Computed values

[PBE+U] Rb2VWO6 in P4/mmm: energy of formation = -2.16 eV/atom
[MACE-MPA-0 (machine-learned potential)] InSc2AlN4 in P-4m2, -1.5% [100] uniaxial strain: volume = 13.8 Å³/atom
[DFT (PBEsol)] Cd3TeO6 in P21/c, (001) in-plane biaxial strain of +2%, no out-of-plane cell relaxation: mean electron mass = 0.15 m_e
[MACE-MPA-0+D3(BJ) (machine-learned potential)] Al4Se3S in P3m1, (0001) plane strained biaxially by +1.5%: energy relative to the unstrained cell = 3.746 meV/atom, mean in-plane stress, positive in tension = 1.593 GPa
[LAK] FeTaO4 in C2/m: largest spin moment on one atom = 4.185 μB; vs measured: FeTaO4 (P42/mnm): ordered moment = 2.96 μB (for Fe, 77 K)
[RPBE] VZrCN in P3m1: net moment = 0.08 μB/atom
[PBE+U] Ag3VIrO5 in P1: largest spin moment on one atom = 1.900 μB
[DFT (PBEsol)] Co2Ni3Si10 in R-3m, (0001) plane strained biaxially by +0.8%: strain normal to the (0001) plane = -0.531 %
[PET-OMat-S (machine-learned potential)] Nb4V2C3N3 in P3m1, (11-20) in-plane biaxial strain of +3%, no out-of-plane cell relaxation: energy relative to the unstrained cell = 30.35 meV/atom, mean in-plane stress, positive in tension = 12.92 GPa
[r2SCAN+rVV10] Ge4SSe3 in Pm: volume = 23.0 Å³/atom
[DFT (PBE)] GaSb, (001) plane strained biaxially by +1% (remark: without LO-TO splitting): top optical phonon = 208 cm-1; vs measured: unstrained GaSb (zinc blende, F-43m): highest zone-centre phonon = 225.6 cm⁻¹ (Raman scattering)
[PBE+D3(BJ)] Bi5AsSe3Te3 in P3m1, +3% biaxial strain in the (0001) plane: volume = 30.5 Å³/atom
[PBE+U] CaLuVO4 in Aem2: net moment = 0.29 μB/atom
[DFT (PBE)] K2OsCl5Br in I4mm: energy of formation = -1.15 eV/atom
[GW (G0W0@PBE)] In2AlP2As in P3m1, at 0.5 GPa: calculated smallest direct gap = 1.427 eV
[DFT (r2SCAN)] BaSrTi2O6 in Amm2 (remark: doubtful): hole mass (harmonic mean over directions) = 1.214 m_e
[WC] Cs2YAgF6 in Fm-3m, (110) plane strained biaxially by +1.5%: calculated band gap = 3.22 eV
[GFN1-xTB (tight binding)] hexagonal diamond Si: bulk modulus = 83 GPa; vs measured: Si (Fd-3m): bulk modulus = 97.8 GPa
[DFT (r2SCAN)] cubic Rb2MnF6, (111) plane strained biaxially by -0.8%: largest spin moment on one atom = 2.786 μB
[MS2] Sb2Se3, atomically thin sheet, +1% equibiaxial in-plane strain: electron affinity = 4.52 eV
[DFT (PBE)] PdNiGeSi in Pmn21: density of states within about 0.2 eV of the Fermi level = 0.279 states/eV per atom
[rev-vdW-DF2] PbHfCSn in P3m1: density of states within about 0.4 eV of the Fermi level = 0.443 states/eV per atom
[DFT (PBEsol)] RbLiTa2O6 in R32: volume = 12.4 Å³/atom
[DFT (PBEsol)] L10 CoPd, (001) plane strained biaxially by -1%: net moment = 1.10 μB/atom; vs measured: unstrained CoPd (phase not stated): saturation moment per atom = 1.16 μB
[r2SCAN+rVV10] alpha-SnS: shear modulus (Hill average) = 21.69 GPa, Young's modulus (Hill average) = 53.25 GPa; vs measured: shear modulus = 23.1 GPa (at room temperature, from the speeds of sound, on a sintered polycrystal), Young's modulus = 39.6 GPa (ultrasonic pulse echo)
[SevenNet-0 (machine-learned potential)] Ga7N2P3As2 in Cm: bulk modulus = 67 GPa
[optB88-vdW] B1 CaS, (001) plane strained biaxially by +1.5%: volume = 23.5 Å³/atom; vs measured: unstrained CaS (Fm-3m): volume = 23.03 Å³/atom (diffraction)
[DFT (PBE)] CoNi2Cu in R3m: energy of formation = 0.04 eV/atom
[PET-OMat-S (machine-learned potential)] Ba2FeTe3 in P-6: elastic constant C11 = 36.39 GPa, elastic constant C12 = 26.24 GPa, elastic constant C13 = 11.07 GPa, elastic constant C33 = 20.53 GPa, elastic constant C44 = -2.88 GPa
[DFT (PBE)] Hf2S in P63/mmc: lattice constant a = 3.382 Å, lattice constant c = 11.79 Å, density = 11.06 g/cm³, mean distance to the nearest neighbour = 2.628 Å, shortest distance from Hf to its first shell of neighbours = 2.628 Å, longest distance from Hf to its first shell of neighbours = 2.628 Å; vs measured: a = 3.37, c = 11.79 Å (X-ray diffraction), density = 11 g/cm³ (x-ray)
[DFT (PBEsol)] C15 ZrV2 in Fd-3m, (001) plane strained biaxially by +1.2%: lowest optical phonon at the zone centre (negative if imaginary) = 106.3 cm⁻¹
[MACE-MPA-0 (machine-learned potential)] La2RuAlO6 in P4/mmm: lowest optical phonon at the zone centre (negative if imaginary) = 18.18 cm⁻¹